Computed values

When FePd (iron palladium) (Pm-3m) is calculated with PBEsol (remark: not the ground state), the net magnetization is 1.69 Bohr magnetons per atom. In the lab, Fe0.5Pd0.5 (alloy, Fm-3m) shows a saturation moment per atom of 1.604 μB.
We ran r2SCAN on CuPtPTe2 (Cmc2_1) and found that its average volume per atom is 21.6 Å^3/atom.